BaFeSi3, (100) film, about 8 Å thick (on the ordered crystal's own axes), with Co for the outermost Fe
functional: PBEsol
mean distance to the nearest neighbour: 2.464 Å
height between the outermost atoms: 6.884 Å
distance from a replaced site to the nearest atom of the rest of the film: 2.252 Å

Tl<sub>2</sub>CO<sub>3</sub> (#12), neutral V<sub>Tl</sub> defect (4-fold site), 36-atom cell
functional: WC
net spin moment of the cell: 0.998 μB
largest spin moment on one atom: 0.269 μB

K<sub>4</sub>SnPbSe<sub>2</sub>Te<sub>2</sub> (#6)
functional: HSE06
hole mass (harmonic mean over directions): 0.540 m_e
energy of mixing from K2PbSeTe and K2SnSeTe in the P21/m structure: -0.760 meV/atom

PdCu<sub>3</sub>(0001) surface (#194), 8.4 Å film
functional: r2SCAN+D3(BJ)
surface energy: 2.1 J/m²

CoTeO3 (Pnma)
functional: HSE06
remark: not the ground state
volume: 12 Å³ per atom

LaCu2SnSb (P4/nmm), (110) surface, 8.8 Å film
functional: r2SCAN+SOC
remark: doubtful: the cells may differ in a second way, such as a distortion that only some of them made, so their differences needn't come from the stated change
work function: 3.8 eV

Ni<sub>8</sub>Sb(0 0 1) surface (#139), 5.4 Å film
functional: HSE06
remark: doubtful: it includes the strain energy of another functional's geometry
surface energy: 1.3 J/m²

LiZrPtGa(1 1 0) surface (#216), 8.9 Å film
functional: WC
remark: doubtful: it includes the strain energy of another functional's geometry
surface energy: 1.7 J/m²

MgMnAu<sub>2</sub>, film with its surfaces parallel to the (110) planes, about 9 Å thick, with Al for the outermost Mg
functional: HSE06
density of states within about 0.2 eV of the Fermi level: 0.281 states/eV per atom
spin polarisation near the Fermi level: -13.18 %
largest spin moment on one atom: 4.609 μB

Pt<sub>5</sub>NiGe<sub>4</sub>(0 1 0) surface (#38), 6.9 Å film
functional: r2SCAN
mean distance to the nearest neighbour: 2.440 Å
distance between the film's outermost nuclei: 5.123 Å
shortest distance between two atoms: 2.340 Å

Pb<sub>8</sub>S<sub>5</sub>Se<sub>3</sub> (#10), Te<sub>Se</sub> defect (site 1 of 2), 1 in 6
functional: PBEsol
substitution energy: 0.6 eV

ceria (CeO<sub>2</sub>), (1 1 1) slab, 12.5 Å film
functional: HSE06
ionization potential: 7.2 eV
experiment: CeO2 (Fm-3m): ionisation energy = 7.7 eV (film, (111) face, photoelectron spectroscopy)